First-principles data

Compound & Symmetry & System & Functional & Remark & Result & lab value \\
\hline
CdI2-type Br$_{2}$Mg & P$\bar{3}$m1, no. 164 & sheet, 2-layer & PBE+D3(BJ) & - & mean distance to the nearest neighbour 2.674 Å; height between the outermost atoms 9.333 Å; mean spacing of the layers 6.300 Å & - \\
Al3AsSb2 & P3m1 & Si substituting for Sb (site 4 of 4), 25% Si & DFT (PBEsol) & - & lattice constant a 4.134 Å; lattice constant c 21.03 Å; mean distance from the doped site to its 4 nearest neighbours 2.492 Å; change in volume per atom -4.368 % & - \\
InSb & - & (100) film, about 14 Å thick, with Bi for the outermost Sb & PBE+D3(BJ) & - & work function 4.3 eV & - \\
Mn3ZnN & Pm-3m & - & DFT (PBEsol) & - & net magnetic moment 0.8 μB per atom & - \\
BiBrO & - & Pb$_{Bi}$ center in a sheet, 1-in-8 replacement & DFT (PBEsol) & - & lattice constant a 3.890 Å; height between the outermost atoms 5.697 Å; mean distance from the doped site to its 4 nearest neighbours 2.385 Å; change in area per atom -0.089 % & - \\
hexagonal C$_{2}$SiTa & P6$_{3}$mc, no. 186 & (10$\bar{1}$0) surface, 11.1 Å thick film & DFT (PBEsol) & - & work function 3.8 eV & - \\
tetragonal GeNi$_{2}$O$_{4}$ & I4$_{1}$/amd, no. 141 & - & r2SCAN meta-GGA & - & largest spin moment on one atom 1.658 μB & GeNi2O4 (spinel, Fd-3m): ordered moment = 2.2 μB (for Ni, neutron diffraction) \\
tetragonal Ga$_{2}$Pt & I4/mmm, no. 139 & Zn$_{Ga}$ center, 25% Zn doping, -0.8% biaxial strain in the (001) plane & DFT (PBE) & - & lattice constant a 4.215 Å; lattice constant c 6.055 Å; mean distance from the doped site to its 4 nearest neighbours 2.613 Å; change in volume per atom -0.489 % & - \\
ScAgO2 & P63/mmc & - & HSE06 hybrid DFT & - & theoretical widest gap near the Fermi level 3.551 eV; theoretical gap between filled and empty levels 3.551 eV & ScAgO2 (R-3m): optical gap = 3.8 eV (powder, diffuse reflectance) \\
orthorhombic HfNi$_{3}$Sn$_{3}$Ti$_{2}$ & Imm2, no. 44 & - & DFT (PBE) & - & theoretical band gap 0.4 eV & - \\
Mg3H4O5 & P-3m1 & neutral H vacancy (site 1 of 2), 48-atom cell & HSE06 hybrid DFT & - & theoretical widest gap near the Fermi level 3.769 eV; theoretical gap between filled and empty levels 1.688 eV; net spin moment of the cell 1 μB; largest spin moment on one atom 0.666 μB & - \\
cubic HfN$_{4}$Zr$_{3}$ & Pm$\bar{3}$m, no. 221 & Ta$_{Hf}$ center, 1-in-4 replacement & PET-OMat-S (machine-learned potential) & - & substitution energy 1.8 eV & - \\
tetragonal GaN$_{3}$Sc$_{2}$ & I4/mmm, no. 139 & (110) surface, 8.8 Å thick film & r2SCAN meta-GGA & - & electron affinity 2.5 eV & - \\
orthorhombic AsNbPTa & Imm2, no. 44 & (100) surface, 8.4 Å thick film & DFT (PBEsol) & - & density of states within about 0.2 eV of the Fermi level 0.606 states/eV per atom & - \\
FeNbSb half-Heusler & - & - & r2SCAN meta-GGA & - & lattice constant a 5.924 Å & a = 5.956 Å (300 K, powder XRD) \\
monoclinic Ge$_{2}$N$_{4}$Si & P2$_{1}$/m, no. 11 & Bi$_{Ge}$ center (site 2 of 2), 1-in-8 replacement & DFT (PBEsol) & doubtful & substitution energy 5.2 eV & - \\